DFT results

compound & symmetry & system & experimental value & method & remark & average electron effective mass [m₀] \\
\hline
Ga2ScYN4 & Cm & - & - & r2SCAN & - & 0.22 \\
Zr3HfO8 & Amm2 & -1.5% biaxial strain in the (001) plane & - & PBE & - & 0.90 \\
SrK2C2O6 & R-3m & - & - & LDA+U & - & 0.71 \\
Zn3MgO4 & P3m1 & -0.8% uniaxial strain along [1-100] & - & LDA & - & 0.21 \\
Na3SbSeS3 & R3m & -1.5% biaxial strain in the (0001) plane & - & LDA & doubtful & 0.74 \\
W4Se7S & Cm & -2% biaxial strain in the (001) plane & - & GFN1-xTB (tight binding) & doubtful & 0.53 \\
Re2Se3S & - & sheet & - & PBE & doubtful & 1.11 \\
Ti2Pt2SiGe & P-4m2 & +0.8% biaxial strain in the (001) plane & - & PBE & doubtful & 0.53 \\
Cd4Se2STe & Pmm2 & +1.5% uniaxial strain along [100] & - & r²SCAN+D3(BJ) & - & 0.10 \\
Be2Cd2Se3Te & P3m1 & - & - & PBE+D3(BJ) & - & 0.14 \\
Ge3SiO8 & R-3 & - & - & mBJ & - & 0.28 \\
Ti2HfBa3O9 & Pmm2 & - & - & PBE & - & 0.82 \\
Hf2N2O & Cm & +2.25% shear strain between [010] and [100] & - & PBEsol & - & 1.18 \\
α-Ga2O3 & R-3c & - & Ga2O3 (alpha (corundum, rhombohedral), R-3c): electron mass = 0.297 m_e (film, in the basal plane, infrared ellipsometry) & PBEsol & - & 0.23 \\
GeSi5C6 & P3m1 & +3% uniaxial strain along [11-20], other dimensions held & - & GFN1-xTB (tight binding) & - & 0.68 \\
GaB5N6 & P-62m & -2.4% biaxial strain in the (11-20) plane, other dimensions held & - & rev-vdW-DF2 & doubtful & 0.71 \\